According to r2SCAN meta-GGA, Ac2Hf3O9 (P-3c1) has a net spin moment of 0.0 μ_B/atom.
At the r2SCAN meta-GGA level, Be2CuPt (I4/mmm) shows a formation energy from the elements of -0.5 eV per atom.
At the r2SCAN meta-GGA level, B6Li4O12Ti11 (P-62m) shows an average volume per atom of 9 A^3/atom.
According to DFT (PBEsol), B4BeCo2Ni2 (Immm) has a mean linear thermal expansion coefficient at 300 K (full QHA, PBEsol) of 7.4 ×10⁻⁶ K⁻¹ and a PBEsol percentage of the other modes' thermal expansion cancelled at 300 K by phonons that stiffen on expansion of 2 %.
According to r2SCAN meta-GGA, Na3BO3 (trisodium borate) (Imm2) has an average volume per atom of 12 A^3/atom. Experimentally, Na3BO3 (P21/c) has a volume of 12.18 Å³/atom (diffraction).
At the r2SCAN+rVV10 level, NaH (Fm-3m) shows a D_calc of 1.46 g cm⁻³, an energy above the lowest-energy combination of other phases of -298 meV/atom and an energy of cohesion of 2.03 eV per atom. In the lab, it shows a density of 1.396 g/cm³ (rock-salt) and a cohesive energy of 1.98 eV per atom.
At the r2SCAN meta-GGA level, N2ScTi (Fd-3m) shows an average volume per atom of 10 A^3/atom.
At the r2SCAN+rVV10 level, InP (indium(III) phosphide) shows a larger of the average electron and hole effective masses of 0.47 m0.
At the a calculation of effective masses (r2SCAN on HSE06's structure, without spin-orbit coupling) level, γ-silicon nitride (Fd-3m) shows a hole effective mass in the lightest direction of 0.89 m0, an effective hole mass m_h* along the direction of largest mass of 0.89 m0, an energy separation between the highest and second-highest valence bands at the VBM k-point of 0.48 eV, a minimum same-k energy spacing from the lowest conduction band to the next near the conduction band minimum in r²SCAN of 0.00 eV and a smallest energy separation to the next band among states near the valence band maximum of 0.00 eV.
At the r2SCAN meta-GGA level, Cs2O3Sn2 (R-3m) shows an effective hole mass m_h* along the direction of largest mass of 0.33 m0, a hole DOS mass of 0.29 m0, an energy separation between the highest and second-highest valence bands at the VBM k-point of 2.16 eV and a smallest energy separation to the next band among states near the valence band maximum of 2.07 eV.
At the anisotropic Eliashberg theory in r2SCAN level, LiTa2S4 (P-3m1) shows a superconducting transition temperature from anisotropic Eliashberg theory with the r2SCAN functional of 3.8 K.
At the r2SCAN, of the electrons alone, at long wavelengths level, C2Na2O6Sr (R-3) shows a refractive index of 1.542 and a double refraction of 0.125.
According to HSE06 hybrid DFT, Tl2P2S6 (Immm) has a calculated energy band gap of 2.6 eV.
According to r2SCAN+rVV10, CrITe2 (Cmcm) has a CBM effective mass of 0.79 m0.
At the r2SCAN meta-GGA level, ilmenite-type NaNbO3 (R-3) shows a highest Γ-point phonon frequency without LO–TO splitting of 795 1/cm, a dominant Raman peak position (120–400 cm⁻¹ window) of 286 1/cm, a scattering efficiency S of the strongest band at Raman shifts from 120 to 400 cm⁻¹ of 92.7 10⁻⁹ per cm and steradian, a total Raman dS/dΩ (non-LO modes, 120–400 cm⁻¹) of 283.9 10⁻⁹ per cm and steradian and a fraction of the full spectrum's integrated Raman intensity due to the strongest line from 120 to 400 cm⁻¹ of 10 %.
According to r2SCANh, HgMgO2 (R-3m) has a calculated smallest direct band-gap energy E_g,dir of 3.60 eV and a D_calc of 8.06 g cm⁻³.
According to r2SCAN meta-GGA, Y2Ni2Ga7Ge (I4mm) has a D_calc of 6.85 g cm⁻³, an energy above the lowest-energy combination of other phases of 16 meV/atom, an energy of cohesion of 3.99 eV per atom and a density of states at the Fermi level of 0.31 per eV per atom.
According to derived from a calculation of effective masses (r2SCAN on HSE06+D3's structure, without spin-orbit coupling), LuCl3 (lutetium(III) chloride) (R-3) has a heavier-to-lighter carrier mean effective mass ratio (r2SCAN) of 1.15.
According to DD-r2SCANH with spin-orbit coupling, CaHgOCl2 (C2/m) has a calculated energy band gap of 4.7 eV.
According to r2SCAN meta-GGA, P4Y2Zn3 (P6_3/mmc) has a formation energy from the elements of -1.0 eV per atom.
According to r2SCAN meta-GGA, F6Na2PbSn (R3) has a D_calc of 5.09 g cm⁻³ and an energy of cohesion of 4.01 eV per atom.
According to r2SCAN meta-GGA, YAB (yttrium aluminum borate) (R32) (remark: without LO-TO splitting) has a highest phonon wavenumber at q = 0 (without LO–TO splitting) of 1351 1/cm. Experiment gives it a highest zone-centre phonon of 1353 cm⁻¹ (powder, IR absorption in KBr).
At the r2SCAN meta-GGA level, Hg3Na (P6_3/mmc) shows a D_calc of 10.61 g cm⁻³, an energy above the lowest-energy combination of other phases of -7 meV/atom, an energy of cohesion of 0.84 eV per atom and a density of states at the Fermi level of 0.30 per eV per atom.
At the PBEsol, from the optical spectrum level, MoReTi (P-3m1) (wavelength: 633, thickness: 10) shows a plasma frequency of the Drude term of 6.56 eV.
At the r2SCAN+rVV10 level, LiGeBO4 (P63) shows a calculated energy band gap of 5.0 eV.
According to r2SCAN+rVV10, TlBiS2 (Fd-3m) has a formation energy from the elements of -0.5 eV per atom.
According to r2SCAN+rVV10, NaCl-type thulium antimonide has a formation energy from the elements of -1.3 eV per atom.
At the at 0 K, r2SCAN level, Li3AgAl4Te8 (P-4) shows a largest component of the clamped Pockels tensor of 3.17 pm/V, a clamped Pockels figure of merit n³r maximised over direction of 47.0 pm/V and a maximum ratio of clamped n³r to the dielectric constant in the field direction of 5.82 pm/V.
At the HSE06 hybrid DFT level, CsS2Y (R-3m) shows a calculated energy band gap of 3.1 eV.
At the r2SCAN+rVV10 level, HfNa2Se3 (Fddd) shows a formation energy from the elements of -1.5 eV per atom.
At the r2SCAN meta-GGA level, AlB4Sc (Pbam) shows a hyperbolic bandwidth of 0.00 eV, a chroma in the L*a*b* color space of 3, a L* of 73, a CIE a* of 2, a CIELAB yellow-blue coordinate b* of 2 and a lowest principal plasma energy of 3.05 eV.
According to PBEsol, Reuss's bound at 300 K, Cd7LuNi (Cmcm) has a PBEsol-calculated K_Reuss at 300 K of 64.9 GPa.